Calculated properties

Ga1 In3 P4 in Cm, ε_[001] = -0.5%, uniaxial
functional: r2SCAN
volume per atom: 24.2 Å³ per atom

Ag1 Al1 in P6̄m2, (0001)-plane biaxial strain: +1.6%
functional: PET-MAD-S 1.6 (machine-learned potential)
elastic strain energy: 3.153 meV per atom
mean in-plane normal stress in the tension-positive convention: 1.877 GPa

Au1 Co1 Se4 in P2₁/c, (001) plane strained biaxially by +2%, remaining dimensions unchanged
functional: PET-MAD-S 1.6 (machine-learned potential)
elastic strain energy: 8.559 meV per atom
mean in-plane normal stress in the tension-positive convention: 3.323 GPa

Ba1 Cr2 O9 Ti2 in Pmmn
functional: PBE+U
enthalpy of formation: -2.85 eV/atom

O4 Si1 Sn1 in C2, ε_[010] = -0.75%, uniaxial
functional: PBEsol
volume per atom: 18.1 Å³ per atom

Co6 Nb1 Ta1 in P4/mmm
functional: PET-OMat-S (machine-learned potential)
enthalpy of formation: -0.20 eV/atom

Br3 Cs2 I3 W1 in R3m
functional: SevenNet-l3i5 (machine-learned potential)
enthalpy of formation: -1.05 eV/atom

Ba1 Cu1 F4 in Cmc2₁, ε_[100] = -1%, uniaxial
functional: PBEsol
density of states within about 0.4 eV of the Fermi energy: 0.331 states/eV per atom
elastic strain energy: 0.104 meV per atom

O6 Ti1 Zr2 in Immm
functional: PBE
remark: without LO-TO splitting
highest Γ-point phonon frequency: 640 cm^-1

Ge2SnN4 in Cc
functional: PBEsol
polycrystalline shear wave velocity: 3.353 km s⁻¹
Debye characteristic temperature from elastic data: 480.5 K

Pt4 Sr1 Zr1 in F4̄3m
functional: r2SCAN
density of states within about 0.2 eV of the Fermi energy: 0.410 states/eV per atom

cooperite (PtS), (001)-plane biaxial strain: +2%
functional: GFN1-xTB (tight binding)
remark: doubtful: it relaxed to a cell whose proportions differ from the given one's by over 8%
volume per atom: 19.0 Å³ per atom
measured: unstrained PtS (P42/mmc): volume 18.36 Å³/atom (diffraction)